Computed values

Calculations on ZrGeO4 (#65) (under uniaxial strain of -2.25% in the [100] direction) with rigid-ion Morse (force field) yield an atomic volume of 11.0 Å3/atom. In the lab, unstrained ZrGeO4 (I41/a) shows a volume of 10.41 Å³/atom (diffraction).

Calculations on zinc-blende CdS (F-43m) with HISS yield a calculated band gap of 2.57 eV. In the lab, it shows a band gap of 2.4 eV (sphalerite).

Calculations on PtSn2Se6 (#162) with rVV10 yield a C13 of 20.48 GPa, a C33 of 29.22 GPa, a C44 of 7.71 GPa and a Poisson's ratio (Voigt–Reuss–Hill average) of 0.287.

With r2SCAN+D3(BJ), we obtain for Zr3SeTe5 (#156) (remark: without LO-TO splitting) a highest phonon wavenumber at q = 0 (without LO–TO splitting) of 234 cm^-1.

Calculations on ZrTl2Cl4IBr (#8) (+1.5% (001) biaxial strain) with hybrid DFT (HSE06) yield a calculated band gap of 3.49 eV.

With LAK, we obtain for Mg2Si (#225) an atomic volume of 21.0 Å3/atom. When it is measured, the volume is 21.22 Å³/atom (diffraction).

Calculations on ilmenite (FeTiO3) with DFT (r2SCAN) yield a maximum local spin moment of 3.627 Bohr magnetons. As measured, it has an ordered moment of 4 μB (ilmenite, for Fe).

Calculations on AlIr2HfCa (#119) with DFT (r2SCAN) yield an out-of-plane (c-axis) ρλ product of 14.65 10⁻¹⁶ Ω m².

Calculations on ScNaO2 (#160) with DFT (r2SCAN) yield a calculated band gap of 4.64 eV.

Calculations on WNi3TiHf (#160) with SCAN (remark: doubtful: it includes the strain energy of another functional's geometry) yield an excess enthalpy over a mechanical mixture of F-43m HfTiNi4 and F-43m HfTiW4 of 121.3 meV/atom.

With HISS, we obtain for ScPtCd (I4mm) a calculated band gap of 0.00 eV.

Calculations on Mg2SiO4 (#164) (ε_biax = +3% in the (0001) plane, all other strains zero) with DFT (r2SCAN) yield a mean distance to the closest neighbouring atom of 1.788 Å, a minimum first-shell distance around O of 1.622 Å and a longest O bond length in the first coordination shell of 1.661 Å.